First-principles data

| crystal | space group | system | functional | result | experimental value |
|---|---|---|---|---|---|
| AlSb | - | free-standing 2D crystal | PBEsol | lattice constant a 3.328 Å; height between the outermost atoms 6.184 Å | - |
| Ga₂In₂SbAs₃ | R3m, #160 | - | r²SCAN | lattice constant a 4.242 Å; lattice constant c 41.89 Å | - |
| MoHfLi₂O₆ | R3, #146 | substitutional W impurity at the Mo site, 1 in 4 | PBE | lattice constant a 5.205 Å; lattice constant c 13.93 Å; mean distance from the doped site to its 6 nearest neighbours 1.942 Å; change in volume per atom 0.045 % | - |
| AlNaSi | P4/nmm, #129 | substitutional Ga impurity at the Al site, 1 in 8 | r²SCAN | lattice constant a 4.110 Å; lattice constant c 7.303 Å; mean distance from the doped site to its 4 nearest neighbours 2.566 Å; change in volume per atom 0.137 % | - |
| galena (PbS) | - | - | r²SCAN | lattice constant a 5.979 Å; density 7.435 g/cm³; mean distance to the nearest neighbour 2.990 Å; mean distance from Pb to its 6 nearest neighbours 2.990 Å | a = 5.935 Å (rock salt, 300 K), density = 7.57 g/cm³ (295.55 K, synthetic) |
| Al₂CuNi | P4/mmm, #123 | substitutional Au impurity at the Cu site, 12.5% Au | PBEsol | lattice constant a 2.903 Å; lattice constant c 5.927 Å; mean distance from the doped site to its 8 nearest neighbours 2.626 Å; change in volume per atom 1.747 % | - |
| AlInPSb | Pm, #6 | - | PBEsol | lattice constant a 7.386 Å; lattice constant b 4.236 Å; lattice constant c 7.354 Å; density 4.507 g/cm³; mean distance to the nearest neighbour 2.501 Å; mean distance from Sb to its 4 nearest neighbours 2.690 Å | - |
| beta-Zn₂BaAs₂ | I4/mmm, #139 | - | PBEsol | lattice constant a 4.082 Å; lattice constant c 13.32 Å; density 6.253 g/cm³; mean distance to the nearest neighbour 2.723 Å; shortest distance between two atoms 2.554 Å | a = 4.12, c = 13.578 Å (powder, XRD) |
| TiTaSi2 | R-3m | - | PBE | lattice constant a 3.608 Å; lattice constant c 17.84 Å | - |
| ZB GaAs | - | substitutional B impurity at the Ga site, 1 in 16 | r²SCAN | lattice constant a 5.614 Å; mean distance from the doped site to its 4 nearest neighbours 2.158 Å; change in volume per atom -2.917 % | - |
| WNbTaP₃ | P3m1, #156 | substitutional Pb impurity at the Ta site, 1 in 4 | PBE | lattice constant a 3.328 Å; lattice constant c 10.05 Å; mean distance from the doped site to its 6 nearest neighbours 2.720 Å; change in volume per atom 3.647 % | - |
| ordered GaSe₀.₂₅S₀.₇₅ | P3m1, #156 | under -2.4% of biaxial strain in the (0001) plane | PBE+D3(BJ) | lattice constant a 3.546 Å; lattice constant c 15.81 Å | - |